Compound	Space group	Case	Method	Remark	Result	lab value
alpha-Li2O	-	temperature: 300	Boltzmann equation in the hybrid HSE06	-	average lattice thermal conductivity at 300 K (HSE06) 20.72 W m-1 K-1; LTC in the most thermally resistive direction at 300 K from the phonon Boltzmann equation at the HSE06 level 20.72 W m-1 K-1; κph anisotropy ratio (max/min, 300 K, HSE06-BTE) 1.00; mean frequency-normalised phonon linewidth at 300 K from HSE06 Boltzmann transport 2.24 %; off-diagonal fraction κOD/κL at 300 K from phonon Boltzmann transport at the HSE06 level 3.14 %	-
Co8Pt3	C2/m	-	r²SCAN+rVV10	-	shear modulus 89 GPa; Young's modulus E 237 GPa	-
Y2V2O7	Fd-3m	-	r²SCAN+U	-	heat of formation -3.2 eV/atom	-
ZnInGaTe4	I-4	-	strained cells' levels (r²SCAN, without spin-orbit coupling)	-	deformation potential constant E1 for electrons 2.5 eV	-
rhombohedral KIrSe2	R-3m	temperature: 300	Boltzmann equation in r²SCAN	-	orientationally averaged κ_lat at 300 K from r2SCAN 6.38 W m-1 K-1; smallest principal value of the lattice thermal conductivity tensor at 300 K from the Boltzmann transport equation with r²SCAN 2.16 W m-1 K-1; κL anisotropy (max/min) at 300 K from the r²SCAN phonon BTE 3.93; mean relative phonon linewidth at 300 K (BTE, r2SCAN) 1.06 %; relative coherence contribution to the lattice thermal conductivity at 300 K (BTE, r2SCAN) 1.15 %	-
orthorhombic LuPdGa	Pnma	-	r²SCAN+rVV10	-	shear modulus 33 GPa; Young's modulus E 92 GPa	-
trigonal BaSb2O6	P-31m	-	HSE06 hybrid DFT	-	calculated bandgap energy 4.9 eV	-
monoclinic Na2TeO3	P2_1/c	-	HSE06 hybrid DFT	-	average volume per atom 15 Å³/atom	volume 14.67 Å³/atom (diffraction)
monoclinic CdCoP2O7	C2	-	r²SCAN+U	-	shear modulus 50 GPa; Young's modulus E 133 GPa	-
tetragonal ordered Mg0.25Zn0.75Se	I-42m	-	HSE06 hybrid DFT	-	calculated minimum direct energy gap 2.62 eV; ρ 4.65 g/cm^3; ΔE vs. competing phases 10 meV per atom	-
D024 HfPt3	P6_3/mmc	-	r2SCAN meta-GGA	-	ρ 19.70 g/cm^3; ΔE vs. competing phases -148 meV per atom; atomization energy per atom 7.00 eV/atom; total density of states (TDOS) at EF 0.09 per eV per atom	-
tetragonal CaCu2O2	I4_1/amd	-	HSE06 hybrid DFT	-	calculated minimum direct energy gap 2.68 eV	-
tetragonal AgCuAl2S4	I-42m	-	rev-vdW-DF2	-	ρ 3.70 g/cm^3; ΔE vs. competing phases 34 meV per atom	-
O3-NaCrO2	R-3m	-	r²SCAN+U	-	largest site-resolved magnetic moment 2.45 Bohr magnetons; saturation magnetic polarisation Js 0.00 T; min(E_non-FM) − EFM -19 meV per magnetic atom	-
(210) tetragonal VFe4Co surface	P4/mmm	-	r2SCAN meta-GGA	-	workfunction 4.2 eV	-
fresnoite (Ba2TiSi2O8)	-	-	r2SCAN meta-GGA	-	ρ 4.41 g/cm^3; ΔE vs. competing phases -19 meV per atom; atomization energy per atom 6.43 eV/atom	density 4.43 g/cm³ (fresnoite)
monoclinic Na2ZnGeO4	Pc	-	r²SCANh	-	heat of formation -1.9 eV/atom	-
hexagonal ReB2	-	-	rev-vdW-DF2	-	ρ 12.62 g/cm^3; ΔE vs. competing phases -88 meV per atom; total density of states (TDOS) at EF 0.21 per eV per atom	density 12.7 g/cm³
(211) cubic YB6 surface	Pm-3m	-	r2SCAN meta-GGA	-	surface energy σ 1.9 J/m2	-
rhombohedral KZn4P3	R-3m	-	HSE06 hybrid DFT	-	calculated bandgap energy 1.2 eV	-
orthorhombic PrScO3	Pnma	-	r2SCAN meta-GGA	-	ρ 5.92 g/cm^3; ΔE vs. competing phases -59 meV per atom	density 5.965 g/cm³ (perovskite, from unit-cell volume)
tetragonal ErNi2P2	I4/mmm	-	r2SCAN meta-GGA	4f moments left out	total magnetic moment per atom 0.0 μB per atom	-
rhombohedral Mg2GaSbO6	R3	-	DD-r²SCANH with spin-orbit coupling	-	difference between the lowest direct and fundamental band gaps (E_dir − Eg) in DD-r2SCANH 0.13 eV	-
rhombohedral Sr3CaIrO6	R-3c	-	r2SCAN meta-GGA	-	heat of formation -2.6 eV/atom	-